DFT results

[vdW-DF] monoclinic O6 Sn5 Zn1 [No. 8]: electron effective mass = 0.33 mₑ
[DFT (PBEsol)] Ag2S [Pn-3m]: single-crystal elastic constant C11 = 54.48 GPa, single-crystal elastic constant C12 = 54.16 GPa, single-crystal elastic constant C44 = -1.47 GPa, G_VRH = 0.58 GPa, Young's modulus (Voigt–Reuss–Hill average) = 1.74 GPa
[r2SCAN meta-GGA] KSrZrNbO6 [P4/nmm], +0.75% biaxial strain in the (001) plane: volume = 14 Å³ per atom
[r2SCAN meta-GGA] Al2PAs [R3m]: theoretical bandgap energy = 1.7 eV
[DFT (PBEsol)] monoclinic Ge1 Hf1 O6 Si1 [No. 3] (remark: doubtful: it includes the strain energy of another functional's geometry): formation energy = -2.5 eV per atom
[r2SCAN meta-GGA] cubic F1 N1 Zr1 [No. 216]: G_VRH = 76.14 GPa, Young's modulus (Voigt–Reuss–Hill average) = 204.5 GPa, single-crystal elastic constant C11 = 453.6 GPa, single-crystal elastic constant C12 = 99.49 GPa, single-crystal elastic constant C44 = 39.74 GPa
[DFT (PBE)] cubic perovskite BaRuO3: calculated density = 7.203 g/cm^3, mean nearest-neighbour (NN) spacing = 2.188 Å, lattice parameter a = 4.042 Å, average of the 5 shortest interatomic distances from the Ba site = 2.858 Å; vs experimental value: a = 4.006 Å (powder X-ray diffraction)
[DFT (PBEsol)] Bi5 Sb1 Te9, 2D sheet, +0.5% biaxial strain in its plane: ionization energy = 5.3 eV
[DFT (PBE)] CdPbSeTe [P3m1] (remark: without LO-TO splitting): highest phonon wavenumber at q = 0 (without LO–TO splitting) = 159 cm⁻¹
[DFT (PBEsol)] tetragonal Nb1 O4 V1 [No. 115]: total magnetic moment per atom = 0.3 Bohr magnetons per atom
[DFT-LDA] NaO4I [I41/a], +2.4% uniaxial strain along [110], other dimensions held: lowest zone-centre optic mode frequency (negative when imaginary) = 93.87 cm⁻¹
[DFT (PBEsol)] monoclinic Al2 In2 S3 Se1 [No. 6], +1.5% biaxial strain in the (010) plane, other dimensions held: electron effective mass = 0.37 mₑ
[DFT (PBEsol)] tetragonal La1 O4 Ta1 [No. 115], at 2.5 GPa: lattice parameter a = 3.591 Å, c lattice constant = 5.643 Å, calculated density = 8.759 g/cm^3, mean nearest-neighbour (NN) spacing = 2.157 Å, average of the 8 shortest interatomic distances from the La site = 2.438 Å
[PBEsol+D3(BJ)] hexagonal Al1 In1 O3 [No. 194]: theoretical bandgap energy = 2.3 eV
[PBE+D3] anti-Ruddlesden-Popper Ca4Sb2O [No. 139], +1.6% biaxial strain in the (001) plane: direction-averaged hole mass mh (harmonic mean) = 0.307 mₑ
[LAK] orthorhombic S8 Ti1 V1 W2 [No. 35] (remark: doubtful: it includes the strain energy of another functional's geometry): formation energy = -0.8 eV per atom
[PET-MAD-S 1.6 (machine-learned potential)] monoclinic Al1 N8 Sc1 Y6 [No. 10], +1.5% uniaxial strain along [100], other dimensions held: strain energy = 2.627 meV atom⁻¹, axial stress under uniaxial loading (tensile positive) = 4.103 GPa
[HSE06@PBE] trigonal Ga1 In1 P2 [No. 156]: theoretical bandgap energy = 1.4 eV; vs experimental value: Ga1 In1 P2 (phase not stated): band gap = 1.83 eV (p-type)
[r2SCAN meta-GGA] Nb5Ge3 [I4/mcm], -2% biaxial strain in the (001) plane: near-Fermi-level density of states (DOS, window half-width ≈ 0.4 eV) = 0.389 states/eV per atom, strain energy = 16.32 meV atom⁻¹, mean in-plane normal stress in the tension-positive convention = -7.832 GPa
[DFT (PBEsol)] VWN2 [Imm2], -1% biaxial strain in the (010) plane: volume = 9 Å³ per atom
[B3LYP] cubic F1 K1 [No. 225], at 12 GPa: theoretical direct band gap = 9.799 eV; vs experimental value: F1 K1 (Fm-3m) at ambient pressure: band gap = 11.0 eV
[SevenNet-0 (machine-learned potential)] cubic Ba3 Se1 Si1 [No. 221]: G_VRH = 10.90 GPa, Young's modulus (Voigt–Reuss–Hill average) = 26.99 GPa, single-crystal elastic constant C11 = 54.27 GPa, single-crystal elastic constant C12 = -1.33 GPa, single-crystal elastic constant C44 = 5.12 GPa, ν (Hill average) = 0.238
[DFT (PBE)] zinc-blende CdTe [F-43m] (remark: without LO-TO splitting): highest phonon wavenumber at q = 0 (without LO–TO splitting) = 132 cm⁻¹; vs experimental value: highest zone-centre phonon = 141 cm⁻¹ (Raman scattering)
[DFT (PBEsol)] CuPbF6 [P-1], +1.5% shear strain between [001] and [100]: maximum local spin moment = 0.764 μ_B, strain energy = 0.360 meV atom⁻¹, shearing stress (τ) = 0.502 GPa